First-principles data

formula & space group & system & measured & theory & remark & highest phonon wavenumber at q = 0 (without LO–TO splitting) [cm⁻¹] \\
\hline
TiCdSO₆ & P312, #149 & - & - & B3LYP & without LO-TO splitting & 763 \\
ordered Sn₀.₅Ge₁.₅C & P3m1, #156 & - & - & PET-MAD-S 1.6 (machine-learned potential) & without LO-TO splitting & 673 \\
AgSrO₂ & P4/mmm, #123 & uniaxial strain ε = -0.8% along [001] & - & BEEF-vdW & without LO-TO splitting & 510 \\
Ga₂Ag₂LaSr & P3̄m1, #164 & uniaxial strain ε = +1.2% along [112̄0] & - & PET-OMAD-S (machine-learned potential) & without LO-TO splitting & 162 \\
BiGa₂Rh₄Nb₄Sb & I4̄, #82 & - & - & HSEsol & without LO-TO splitting & 260 \\
InGaO3 & Cmc21 & +1.5% uniaxial strain along [100] & - & rVV10 & without LO-TO splitting & 660 \\
hexagonal-diamond Ge & - & uniaxial strain ε = -2% along [11̄00] & unstrained Ge (4-layer polytype, P63/mmc): highest zone-centre phonon 299 cm⁻¹ (powder, Raman) & MACE-MPA-0 (machine-learned potential) & without LO-TO splitting & 278 \\
ordered Ge₀.₂₅Si₀.₇₅C & P4̄m2, #115 & uniaxial strain ε = +3% along [001] & - & r²SCAN & without LO-TO splitting & 900 \\
Ta₂CaO₆ & P4/mmm, #123 & constrained to the SrTa₂O₆ lattice & - & PBEsol & without LO-TO splitting & 879 \\
TiMnF₆ & Fm3̄m, #225 & uniaxial strain ε = -1% along [111] & - & HSE06 & without LO-TO splitting & 664 \\
ordered Zn₀.₂₅Hg₀.₇₅S & Amm2, #38 & - & - & BEEF-vdW & without LO-TO splitting & 284 \\
YZn & Pm3̄m, #221 & constrained to the MgY lattice & - & LDA & without LO-TO splitting & 88 \\
ZnVCaF₆ & P312, #149 & - & - & r²SCAN & without LO-TO splitting & 452 \\
In2ZrBr6 & P-3m1 & - & - & r2SCAN+rVV10 & without LO-TO splitting & 226 \\
K2CdSnS4 & I-42m & - & - & PET-MAD-S 1.6 (machine-learned potential) & without LO-TO splitting & 348 \\
delafossite PdCoO2 & R-3m & - & highest zone-centre phonon 730 cm⁻¹ (delafossite, single crystal) & r²SCAN & without LO-TO splitting & 715 \\